Computed values

Q: What does revPBE+D3 give for orthorhombic Cs$_{2}$Cd$_{3}$Te$_{4}$ in Ibam?
A: The mean atomic volume is 38 Å^3/atom.
As measured, it has a volume of 37.08 Å³/atom (diffraction).

Q: What does HSE give for orthorhombic lithium copper vanadate (r2SCAN-optimized structure) (remark: on the structure from r²SCAN, of the electrons alone, at long wavelengths)?
A: The refractive index is 2.06 and the birefringence is 0.214.

Q: What does r²SCANh give for linnaeite (cobalt(II,III) sulfide)?
A: The cell parameter a is 9.516 angstrom.
As measured, it has a = 9.43 Å (linnaeite).

Q: What does r²SCAN give for monoclinic MnPS$_{3}$ (manganese thiophosphate) in C2/m?
A: The cohesive energy is 3.75 eV/atom.

Task: estimate the GGA-PBE result for orthorhombic thulium orthoferrite (remark: 4f moments left out).
Answer: μ$_{spin}$(Fe) 3.52 Bohr magnetons

Q: What does RPBE give for cubic BaZrO3 in Pm-3m?
A: The cell parameter a is 4.261 angstrom.
Experiment gives BaZrO3 (Pm-3m) a = 4.19 Å.

Q: What does BLYP give for orthorhombic PrScO$_{3}$ (praseodymium scandium oxide) in Pnma?
A: The static relative permittivity is 29.
In experiments on PrScO3 (Pnma), the static permittivity is 29 (film, along b, microwave microscopy).

Q: What does GGA-PBEsol give for HoN in Fm-3m?
A: The cell parameter a is 4.821 angstrom.
Measurements on it find a = 4.875 Å (NaCl type).

Task: estimate the HSE06+D3 result for monoclinic KClO3 in P21/m.
Answer: cell parameter a 4.611 angstrom, cell length b 5.551 angstrom, c 6.874 angstrom and ∠(a, c) 107.82 °
In the lab, it shows a = 4.657, b = 5.591, c = 7.099 Å (single crystal, single-crystal X-ray diffraction, on the paper's own axes).

Task: estimate the AM05 result for α-stannous selenide.
Answer: elastic stiffness coefficient c$_{33}$ 35.8 GPa, elastic stiffness coefficient c$_{44}$ 37.7 GPa and elastic stiffness coefficient c$_{66}$ 17.9 GPa

Task: estimate the r²SCAN+rVV10 result for samarium monoaluminate perovskite.
Answer: mean atomic volume 10 Å^3/atom
Experimentally, it has a volume of 10.46 Å³/atom (diffraction).

Task: estimate the r²SCAN+D3 result for Ni3V2O8 in Cmce.
Answer: μ$_{spin}$(Ni) 1.60 Bohr magnetons
In the lab, Ni3V2O8 (Cmce) shows an ordered moment of 2.28 μB (single crystal, for Ni, 0.1 K, single-crystal neutron diffraction).